Computed values

| Compound | Symmetry | lab value | Method | Longitudinal velocity of sound [km s⁻¹] | Shear sound velocity [km s⁻¹] | θ_Debye [K] |
|---|---|---|---|---|---|---|
| body-centered cubic Na | - | longitudinal speed of sound = 3310 m/s (293 K), transverse speed of sound = 1.7 km/s (293 K), Debye temperature = 157 K (value at absolute zero) | RPBE | 3.30 | 1.63 | 147 |
| NaBrO₃ | P2₁3 | longitudinal speed of sound = 4 km/s (298 K), transverse speed of sound = 2.236 km/s (cubic, single crystal, 300 K, Hill average of single-crystal constants, adiabatic, ultrasonic pulse), Debye temperature = 247 K | vdW-DF-cx | 3.96 | 2.32 | 309 |
| PtAs₂ | Pa3̄ | Debye temperature = 325 K (approximate) | LDA | 5.18 | 2.97 | 376 |
| B1 KBr | - | longitudinal speed of sound = 3.051 km/s (rock salt, single crystal, 300 K, Hill average of single-crystal constants, ultrasonic pulse), transverse speed of sound = 1.7 km/s (at 298 K), Debye temperature = 173 K (from elastic constants) | r²SCAN | 3.17 | 1.78 | 172 |
| Nb₂CAs MAX phase | - | Debye temperature = 520 K (211 MAX phase, calorimetric) | r2SCAN+rVV10 | 7.08 | 4.09 | 554 |
| LuCoC₂ | Amm2 | Debye temperature = 444 K (orthorhombic CeNiC2-type, calorimetric, low temperature specific heat) | rVV10 | 5.70 | 3.22 | 465 |
| Nd2Zr2O7 | Fd-3m | Debye temperature = 514 K (pyrochlore, powder, calorimetric, heat capacity) | BLYP | 6.65 | 3.75 | 508 |
| hcp Zn | - | longitudinal speed of sound = 4187 m/s (293 K, rolled), transverse speed of sound = 2440 m/s (rolled), Debye temperature = 327 K (compiled low-temperature limit) | r²SCAN | 4.18 | 2.39 | 308 |